DFT results

TiMo2TaS8 (P-6m2); r2SCAN+rVV10; length of lattice vector a 3.252 Å; c lattice constant 24.59 Å; ρ 4.993 g/cc; mean nearest-neighbour distance 2.427 Å
dibarium trisilicate (P21, monoclinic), -1.5% biaxial strain in the (001) plane; DFT (r2SCAN); length of lattice vector a 12.28 Å; cell length b 4.622 Å; c lattice constant 14.15 Å; ρ 4.032 g/cc; mean nearest-neighbour distance 1.770 Å; shortest O–neighbor distance in the first coordination shell 1.580 Å; vs lab value: unstrained Ba2Si3O8 (orthorhombic): density 3.93 g/cm³
Cl3FeRb (Pm-3m, cubic); DFT (PBEsol); length of lattice vector a 4.856 Å; ρ 3.591 g/cc; mean nearest-neighbour distance 2.629 Å; shortest Rb–neighbor distance in the first coordination shell 3.434 Å; longest Rb bond length in the first coordination shell 3.434 Å
InGa3AlSb5 (Cm); DFT (r2SCAN); length of lattice vector a 7.629 Å; cell length b 4.405 Å; c lattice constant 18.18 Å; ρ 5.271 g/cc; mean nearest-neighbour distance 2.674 Å; ∠(a, c) of the conventional cell 98.04 °
LaMg2O6Ta (R-3, rhombohedral); DFT (r2SCAN); length of lattice vector a 5.572 Å; c lattice constant 14.32 Å; ρ 6.006 g/cc; mean nearest-neighbour distance 2.046 Å; shortest La–neighbor distance in the first coordination shell 2.415 Å; longest La bond length in the first coordination shell 2.415 Å
vanadium(IV) sulfide (R3m, rhombohedral), at 0.5 GPa; r2SCAN+D3(BJ); length of lattice vector a 3.164 Å; c lattice constant 17.79 Å; ρ 3.717 g/cc; mean nearest-neighbour distance 2.348 Å; mean distance d_avg of the 3 nearest atoms from the S site 2.349 Å
Ga2VZn (I-4m2, tetragonal); DFT (r2SCAN); length of lattice vector a 3.643 Å; c lattice constant 8.596 Å; ρ 7.447 g/cc; mean nearest-neighbour distance 2.576 Å; shortest Zn–neighbor distance in the first coordination shell 2.576 Å; longest Zn bond length in the first coordination shell 2.817 Å
KScRu2O6 (P4/mmm), at 6 GPa; DFT (r2SCAN); length of lattice vector a 3.885 Å; c lattice constant 7.406 Å; ρ 5.677 g/cc; mean nearest-neighbour distance 2.049 Å
C6H11AuCl2S3 (P212121, orthorhombic), +2% uniaxial strain along [001]; HSE06+D3; length of lattice vector a 8.342 Å; cell length b 9.145 Å; c lattice constant 15.37 Å; ρ 2.534 g/cc; mean nearest-neighbour distance 1.336 Å; shortest H–neighbor distance in the first coordination shell 1.089 Å; vs lab value: C6H11AuCl2S3 (P212121): a = 8.44, b = 9.092, c = 14.985 Å (173 K, diffraction, on the paper's own axes)
Ag2Ba2SSe4Zr (Cm, monoclinic); DFT (PBEsol); length of lattice vector a 13.24 Å; cell length b 4.068 Å; c lattice constant 10.74 Å; ρ 6.107 g/cc; mean nearest-neighbour distance 2.728 Å; ∠(a, c) of the conventional cell 119.1 °
BiAs2SbSe2Te4 (Pm); r2SCAN+rVV10; length of lattice vector a 7.251 Å; cell length b 4.103 Å; c lattice constant 19.95 Å; ρ 6.478 g/cc; mean nearest-neighbour distance 2.787 Å; ∠(a, c) of the conventional cell 97.19 °
AuNi2Zn (P4/mmm, tetragonal), at 7.5 GPa; DFT (PBEsol); length of lattice vector a 3.711 Å; c lattice constant 3.542 Å; ρ 12.93 g/cc; mean nearest-neighbour distance 2.565 Å; shortest Ni–neighbor distance in the first coordination shell 2.565 Å; longest Ni bond length in the first coordination shell 2.624 Å
Nb4WSe10 (R3m), -3% biaxial strain in the (0001) plane; r2SCAN+rVV10; length of lattice vector a 3.328 Å; c lattice constant 97.63 Å; ρ 7.154 g/cc; mean nearest-neighbour distance 2.565 Å; shortest W–neighbor distance in the first coordination shell 2.534 Å; longest W bond length in the first coordination shell 2.535 Å
CSi13 (Imm2, orthorhombic), at 5 GPa; DFT (r2SCAN); length of lattice vector a 3.672 Å; cell length b 25.96 Å; c lattice constant 5.194 Å; ρ 2.530 g/cc; mean nearest-neighbour distance 2.195 Å; shortest Si–neighbor distance in the first coordination shell 1.908 Å
hcp argon, at 2 GPa; HSE06+D3; length of lattice vector a 3.521 Å; c lattice constant 5.752 Å; ρ 2.148 g/cc; mean nearest-neighbour distance 3.521 Å; shortest Ar–neighbor distance in the first coordination shell 3.521 Å; longest Ar bond length in the first coordination shell 3.522 Å; vs lab value: Ar (solid, Fm-3m) at ambient pressure: density 1636 kg/m³, or 1.636 g/cm³; Ar (β (hcp, Mg type), P63/mmc) at ambient pressure: a = 3.76, c = 6.141 Å
As6GaIn6Sb (R3m, rhombohedral), +2.4% biaxial strain in the (0001) plane; DFT (r2SCAN); length of lattice vector a 4.427 Å; c lattice constant 73.35 Å; ρ 5.323 g/cc; mean nearest-neighbour distance 2.647 Å; shortest In–neighbor distance in the first coordination shell 2.636 Å; longest In bond length in the first coordination shell 2.773 Å